Within LDA, a (010) slab of Ge₂BiSbTe₅ (Cm, no. 8) (9.1-Å-thick slab) (remark: doubtful: it includes the strain energy of another functional's geometry) is found to have a surface energy of 0.29 J/m².

As measured, GeO2 (P3221) has a volume of 13.53 Å³/atom (diffraction). Within rigid-ion Morse (force field), α-quartz GeO₂ (P3₂21, no. 154) is found to have a volume of 16.6 Å³ per atom.

The (010) surface of InAlP2 (Cm) (8.0 Å film) was studied in PBEsol, where its ionization energy equals 5.57 eV.

Within PBE+D3, Al6GaBAs8 (P3m1) (remark: doubtful: the gap is so narrow that the bands may be inverted) is found to have an electron effective mass of 0.11 electron masses.

A (100) slab of Sc₄AlN₅ (C2/m, no. 12) (13.6-Å-thick slab) was studied in PBE, where its mean distance to the nearest neighbour equals 2.095 Å, its distance between the film's outermost nuclei equals 12.28 Å and its shortest distance between two atoms equals 1.885 Å.

Within LDA, bct C (I4/mmm) is found to have a lattice constant a of 4.324 Å and a lattice constant c of 2.481 Å.

Within PBE+D3(BJ), a nanosheet of MoReS₄ (Pm, no. 6) (N = 2 layers) is found to have a density of states within about 0.2 eV of the Fermi level of 0.481 states/eV per atom.

A neutral Gd antisite on the Y site (Gd_Y) in GdYSb₂ (R3̄m, no. 166) (28 atoms per supercell) was studied in PBE, where its density of states within about 0.4 eV of the Fermi level equals 0.356 states/eV per atom, its spin polarisation near the Fermi level equals -47.13 %, its net spin moment of the cell equals 55.94 μB and its largest spin moment on one atom equals 6.958 μB.